Computed values

We ran r²SCAN on UAuTlNTe (space group #129) and found that its mass per unit volume is 11.02 g/cm^3, its energy above the lowest-energy combination of other phases is 16 meV per atom, its cohesive energy (E_coh) is 4.53 eV atom⁻¹ and its DOS at EF is 0.43 per eV per atom.
When NaNiF3 (space group Pm-3m) is calculated with r²SCAN+rVV10, the net magnetic moment μ is 0.0 μB per atom. In experiments on NaNiF3 (phase not stated), the saturation moment per atom is 0.0118 μB (in a saturating field, 77 K, weak ferromagnetic moment of canted antiferromagnet).
When Cr₈O₁₁ (space group #3) is calculated with r²SCAN+U, the mass per unit volume is 5.10 g/cm^3 and the energy above the lowest-energy combination of other phases is 90 meV per atom.
We ran r²SCAN+U on MnNaO₂ (space group #148) and found that its net magnetic moment μ is 0.0 μB per atom.
When Be3SiB2 (space group P-4m2) is calculated with r²SCAN, the G is 194.5 GPa and the Young's modulus is 419 GPa.
We ran r²SCAN on Al₂ZnMn₂Si₂ (space group #139) and found that its mass per unit volume is 5.53 g/cm^3, its energy above the lowest-energy combination of other phases is 58 meV per atom, its cohesive energy (E_coh) is 3.71 eV atom⁻¹ and its DOS at EF is 0.07 per eV per atom.
When TlK₃O₃ (space group #12) is calculated with PBE, the net magnetic moment μ is 0.0 μB per atom.
We ran r²SCAN+rVV10 on Cr₃TeI₇ (space group #156) and found that its maximum atomic magnetic moment μ_max is 3.13 μB, its volume magnetization μ0M is 0.29 T and its ferromagnetic stabilization energy relative to the lowest competing magnetic order is 3 meV per magnetic atom.
We ran r²SCAN on β-CrPO4 (space group Cmcm) and found that its mass per unit volume is 3.95 g/cm^3 and its cohesive energy (E_coh) is 5.46 eV atom⁻¹.
When Zn₅Rh₃ (space group #62) is calculated with r²SCAN+rVV10, the G is 57 GPa and the Young's modulus is 155 GPa.
We ran r²SCAN+rVV10 on skutterudite RhSb₃ and found that its formation energy is -0.4 eV atom⁻¹. Measurements on it find a formation enthalpy of -135.2 kJ/mol, or -0.3503 eV/atom (powder, high-temperature direct synthesis calorimetry).
When Li3Mg2Cr3O8 (space group F222) is calculated with r²SCAN+U, the formation energy is -2.6 eV atom⁻¹.
When LuSF (space group P4/nmm) is calculated with r²SCAN, the formation energy is -3.2 eV atom⁻¹.
When WC-type NbN is calculated with PBE, the mass per unit volume is 8.11 g/cm^3, the energy above the lowest-energy combination of other phases is -71 meV per atom, the cohesive energy (E_coh) is 7.27 eV atom⁻¹ and the DOS at EF is 0.11 per eV per atom. In the lab, NbN (phase not stated) shows a density of 8470 kg/m³ and a cohesive energy of 7.51 eV per atom.
We ran r²SCAN on CaKP (space group #216) and found that its formation energy is -0.8 eV atom⁻¹.
When NbRhO₄ (space group #4) is calculated with r²SCAN, the mass per unit volume is 6.41 g/cm^3, the energy above the lowest-energy combination of other phases is 9 meV per atom and the cohesive energy (E_coh) is 5.93 eV atom⁻¹.
When CdLiKS₂ (space group #160) is calculated with r²SCAN+rVV10, the formation energy is -1.2 eV atom⁻¹.
When TcK₆As₄ (space group #186) is calculated with r²SCAN, the maximum atomic magnetic moment μ_max is 0.63 μB, the volume magnetization μ0M is 0.03 T, the absolute spin polarisation at the Fermi level is 100 % and the ferromagnetic stabilization energy relative to the lowest competing magnetic order is 11 meV per magnetic atom.
When CdGeN2 (space group I-42d) (species: H2O, start: crystal) is calculated with r²SCAN, the energy released on H₂O uptake is 1.06 eV per molecule and the H₂O mass uptake (step 1) is 16.9 %.
When MnS (space group P-3m1) is calculated with PBE, the maximum atomic magnetic moment μ_max is 3.52 μB, the volume magnetization μ0M is 0.00 T and the ferromagnetic stabilization energy relative to the lowest competing magnetic order is -322 meV per magnetic atom. In the lab, MnS (α, Fm-3m) shows an ordered moment of 5 μB (for Mn, low temperature, neutron diffraction).
When SnAl₂O₅ (space group #15) is calculated with r²SCAN, the net magnetic moment μ is 0.0 μB per atom.
We ran r²SCAN on K4Tc2NCl9 (space group P4/mmm) and found that its maximum atomic magnetic moment μ_max is 0.72 μB, its volume magnetization μ0M is 0.00 T and its ferromagnetic stabilization energy relative to the lowest competing magnetic order is -58 meV per magnetic atom.
We ran PBE on Al₈Rh₄Li (space group #139) and found that its mass per unit volume is 5.20 g/cm^3, its cohesive energy (E_coh) is 4.68 eV atom⁻¹ and its DOS at EF is 0.38 per eV per atom.
We ran r²SCAN on SnRh₃NiFe (space group #139) and found that its bulk elastic modulus is 206 GPa.
When PdK₂Br₄ (space group #139) is calculated with r²SCAN+rVV10, the net magnetic moment μ is 0.0 μB per atom.
When double perovskite CdBa₂TeO₆ is calculated with HSE06, the computed minimum direct band gap is 2.87 eV. In experiments on CdBa2TeO6 (I4/m), the band gap is 3.3 eV (powder, diffuse reflectance).
When ZrCaRbF₇ (space group #63) is calculated with r²SCAN, the mass per unit volume is 3.55 g/cm^3, the energy above the lowest-energy combination of other phases is -1 meV per atom and the cohesive energy (E_coh) is 5.43 eV atom⁻¹.
We ran r²SCAN on AgZn2AlTe4 (space group I-42m) and found that its V/N is 30 Å^3/atom.
When EuRbBr₃ (space group #62) is calculated with r²SCAN, the mass per unit volume is 4.15 g/cm^3, the energy above the lowest-energy combination of other phases is 10 meV per atom and the cohesive energy (E_coh) is 3.59 eV atom⁻¹.
When SiO₂ (space group #41) is calculated with PBE, the formation energy is -2.7 eV atom⁻¹. Experiment gives SiO2 (alpha, P3121) a formation enthalpy of -910.94 kJ/mol (298 K).
When PbFe2F6 (space group C2/c) is calculated with PBEsol, the bandwidth W of the frontier d states is 1.50 eV, the magnitude of the largest tight-binding hopping matrix element of the frontier d bands is 0.180 eV and the energy spread of the frontier d-orbital levels is 0.96 eV.
We ran r²SCAN on ZrBeSi (space group I41md) and found that its V/N is 15 Å^3/atom.